Calculated properties

hexagonal close-packed rhenium | DFT-r2SCAN | unit-cell parameter a 2.757 Å | c 4.469 Å | theoretical density 21.03 g/cm3 | mean nearest-neighbour (NN) spacing 2.743 Å; vs lab value: a = 2.76, c = 4.458 Å (hexagonal), density = 21.02 g/cm³ (given as specific gravity)
monoclinic Sc2InGa3N6 in Pm, +1.5% biaxial strain in the (010) plane | DFT-PBEsol | unit-cell parameter a 5.445 Å | unit cell dimension b 3.088 Å | c 7.705 Å | theoretical density 6.382 g/cm3 | mean nearest-neighbour (NN) spacing 2.154 Å | min. Sc–1NN distance 2.194 Å
orthorhombic HfIr3Rh3As4 in Amm2, +2% biaxial strain in the (100) plane | DFT-PBE | unit-cell parameter a 3.637 Å | unit cell dimension b 7.460 Å | c 13.07 Å | theoretical density 12.77 g/cm3 | mean nearest-neighbour (NN) spacing 2.499 Å | min. Ir–1NN distance 2.403 Å
orthorhombic RuNiSi2 in Pmn21 | DFT-r2SCAN | unit-cell parameter a 3.033 Å | unit cell dimension b 5.422 Å | c 6.197 Å | theoretical density 7.038 g/cm3 | mean nearest-neighbour (NN) spacing 2.333 Å
trigonal PbSi3C2Ge2 in P3m1, at 4 GPa | DFT-PBE | unit-cell parameter a 3.168 Å | c 14.66 Å | theoretical density 6.002 g/cm3 | mean nearest-neighbour (NN) spacing 2.177 Å | Pb-site bond length averaged over the 4 nearest neighbours 3.130 Å
CdCl2-type nickel dichloride in R-3m, -4.5% biaxial strain in the (0001) plane | PBE+D3(BJ) | unit-cell parameter a 3.293 Å | c 17.61 Å | theoretical density 3.903 g/cm3 | mean nearest-neighbour (NN) spacing 2.348 Å | min. Ni–1NN distance 2.348 Å | largest Ni–ligand distance in the first coordination shell 2.348 Å; vs lab value: unstrained NiCl2 (R-3m): a = 3.47 Å; unstrained NiCl2 (hexagonal, R-3m): density = 3.55 g/cm³ (298 K)
trigonal CaGaGeH in P3m1 | DFT-PBE | unit-cell parameter a 4.166 Å | c 4.812 Å | theoretical density 4.213 g/cm3; vs lab value: a = 4.151, c = 4.8 Å (diffraction)
HfSiO4 in I41/amd | DFT-PBEsol | unit-cell parameter a 6.561 Å | c 5.961 Å | theoretical density 7.003 g/cm3 | mean nearest-neighbour (NN) spacing 1.710 Å; vs lab value: a = 6.57, c = 5.96 Å (hafnon), density = 6.97 g/cm³ (hafnon (zircon type))
monoclinic Ge2BiSb3Te8 in Pm, +1% biaxial strain in the (001) plane | rev-vdW-DF2 | unit-cell parameter a 7.531 Å | unit cell dimension b 4.337 Å | c 13.89 Å | theoretical density 6.477 g/cm3 | mean nearest-neighbour (NN) spacing 2.994 Å | min. Ge–1NN distance 2.858 Å
tetragonal Ba4BiAsSb2O12 in I4/mmm, +2% uniaxial strain along [001] | DFT-PBEsol | unit-cell parameter a 5.880 Å | c 17.24 Å | theoretical density 7.070 g/cm3 | mean nearest-neighbour (NN) spacing 2.185 Å | min. Ba–1NN distance 2.945 Å | largest Ba–ligand distance in the first coordination shell 3.036 Å
Bi2Te2Se in R-3m | PBE+D3(BJ) | unit-cell parameter a 4.298 Å | c 29.74 Å | theoretical density 7.874 g/cm3 | mean nearest-neighbour (NN) spacing 3.058 Å | min. Se–1NN distance 3.085 Å | largest Se–ligand distance in the first coordination shell 3.085 Å; vs lab value: a = 4.28, c = 29.86 Å, density = 7.5 g/cm³ (kawazulite)
tetragonal Hf2V2Pd4Si7 in I4/mmm | DFT-PBE | unit-cell parameter a 13.09 Å | c 5.292 Å
monoclinic VBrCl in Cm, at 0.5 GPa | PBE+D3(BJ) | unit-cell parameter a 6.015 Å | unit cell dimension b 3.664 Å | c 5.935 Å | theoretical density 4.224 g/cm3 | mean nearest-neighbour (NN) spacing 2.504 Å | min. Cl–1NN distance 2.469 Å
orthorhombic PbZnSSe in Pmm2 | DFT-r2SCAN | unit-cell parameter a 4.065 Å | unit cell dimension b 4.261 Å | c 6.523 Å | theoretical density 5.638 g/cm3 | mean nearest-neighbour (NN) spacing 2.522 Å
trigonal Hf10MnSn7 in P-31m | DFT-PBE | unit-cell parameter a 8.667 Å | c 5.877 Å
trigonal La2YLuO6 in P3m1, -1.5% biaxial strain in the (0001) plane | DFT-PBEsol | unit-cell parameter a 3.698 Å | c 11.97 Å | theoretical density 7.469 g/cm3 | mean nearest-neighbour (NN) spacing 2.275 Å | min. Lu–1NN distance 2.139 Å | largest Lu–ligand distance in the first coordination shell 2.173 Å
monoclinic Co4GeSi3 in P21 | DFT-PBEsol | unit-cell parameter a 6.272 Å | unit cell dimension b 4.442 Å | c 6.301 Å | theoretical density 7.428 g/cm3 | mean nearest-neighbour (NN) spacing 2.311 Å | β (conventional cell) 90.04 degrees
AgCuAl2 in P2/m | DFT-PBE | unit-cell parameter a 4.628 Å | unit cell dimension b 2.899 Å | c 4.926 Å | theoretical density 6.077 g/cm3 | mean nearest-neighbour (NN) spacing 2.699 Å | β (conventional cell) 111.3 degrees
monoclinic scandium aluminate in C2/m, -0.75% uniaxial strain along [100] | DFT-PBEsol | unit-cell parameter a 12.50 Å | unit cell dimension b 3.123 Å | c 5.850 Å | theoretical density 3.564 g/cm3 | mean nearest-neighbour (NN) spacing 1.829 Å | min. O–1NN distance 1.764 Å; vs lab value: unstrained ScAlO3 (perovskite, Pnma): density = 4.28 g/cm³
rutile (titania), -1.5% biaxial strain in the (001) plane | DFT-PBE | unit-cell parameter a 4.576 Å | c 2.995 Å | theoretical density 4.229 g/cm3 | mean nearest-neighbour (NN) spacing 1.961 Å | min. O–1NN distance 1.961 Å | largest O–ligand distance in the first coordination shell 1.970 Å; vs lab value: unstrained TiO2 (rutile type, P42/mnm): a = 4.6, c = 2.94 Å; unstrained TiO2 (rutile, P42/mnm): density = 4.25 g/cm³ (synthetic)
Ge4TeSe3 in R3m, at 4 GPa | DFT-PBEsol | unit-cell parameter a 7.828 Å | c 9.686 Å | theoretical density 6.348 g/cm3 | mean nearest-neighbour (NN) spacing 2.675 Å | min. Ge–1NN distance 2.664 Å | largest Ge–ligand distance in the first coordination shell 2.899 Å
calcium-ferrite-type CaCo2O4, -1% uniaxial strain along [100] | DFT-r2SCAN | unit-cell parameter a 8.692 Å | unit cell dimension b 2.909 Å | c 10.30 Å | theoretical density 5.662 g/cm3 | mean nearest-neighbour (NN) spacing 1.970 Å | min. Ca–1NN distance 2.320 Å; vs lab value: CaCo2O4 (Pnma): a = 8.789, b = 2.901, c = 10.282 Å (powder X-ray diffraction, on the paper's own axes)
orthorhombic Pb4S2SeTe in Cmmm, -2% uniaxial strain along [010] | DFT-PBEsol | unit-cell parameter a 8.635 Å | unit cell dimension b 11.96 Å | c 4.320 Å | theoretical density 8.181 g/cm3 | mean nearest-neighbour (NN) spacing 2.975 Å | min. Se–1NN distance 2.926 Å
orthorhombic PZT 50/50 in Pmm2, -0.75% uniaxial strain along [100] | DFT-PBEsol | unit-cell parameter a 3.978 Å | unit cell dimension b 7.938 Å | c 4.299 Å | theoretical density 7.946 g/cm3 | mean nearest-neighbour (NN) spacing 2.031 Å | min. Zr–1NN distance 1.960 Å
orthorhombic Co7Ni in Pmm2 | DFT-r2SCAN | unit-cell parameter a 4.001 Å | unit cell dimension b 4.948 Å | c 4.285 Å | theoretical density 9.225 g/cm3 | mean nearest-neighbour (NN) spacing 2.455 Å | min. Ni–1NN distance 2.455 Å
GdTl9Te6 in I4/m | PBE+U | unit-cell parameter a 9.009 Å | c 13.58 Å; vs lab value: a = 8.87, c = 13.027 Å (polycrystal, powder X-ray diffraction)
rhombohedral LaYAl2O6 in R32, +1.2% biaxial strain in the (0001) plane | DFT-PBEsol | unit-cell parameter a 5.373 Å | c 12.78 Å | theoretical density 5.891 g/cm3 | mean nearest-neighbour (NN) spacing 1.997 Å | min. Al–1NN distance 1.900 Å | largest Al–ligand distance in the first coordination shell 1.925 Å
monoclinic Mg2GeSiN4 in Pc | DFT (LDA) | unit-cell parameter a 5.048 Å | unit cell dimension b 6.499 Å | c 5.345 Å | theoretical density 3.889 g/cm3 | mean nearest-neighbour (NN) spacing 1.847 Å | β (conventional cell) 90.04 degrees
orthorhombic ZrTiGe2 in Amm2, -0.75% uniaxial strain along [100] | DFT-PBE | unit-cell parameter a 7.495 Å | unit cell dimension b 3.873 Å | c 4.908 Å | theoretical density 6.630 g/cm3 | mean nearest-neighbour (NN) spacing 2.665 Å | min. Ge–1NN distance 2.630 Å
chalcopyrite-type ZGP | DFT-r2SCAN | unit-cell parameter a 5.444 Å | c 10.73 Å | theoretical density 4.178 g/cm3 | mean nearest-neighbour (NN) spacing 2.339 Å | min. P–1NN distance 2.332 Å | largest P–ligand distance in the first coordination shell 2.360 Å; vs lab value: a = 5.465, c = 10.771 Å (chalcopyrite, 298 K), density = 4.17 g/cm³ (chalcopyrite)
CsCl-type LuAu | DFT-r2SCAN | unit-cell parameter a 3.508 Å | theoretical density 14.30 g/cm3 | mean nearest-neighbour (NN) spacing 3.038 Å | min. Au–1NN distance 3.038 Å | largest Au–ligand distance in the first coordination shell 3.038 Å; vs lab value: a = 3.495 Å (diffraction)
orthorhombic ScTiN2 in Pmmn | DFT-PBE | unit-cell parameter a 3.080 Å | unit cell dimension b 4.382 Å | c 6.198 Å | theoretical density 4.798 g/cm3 | mean nearest-neighbour (NN) spacing 2.150 Å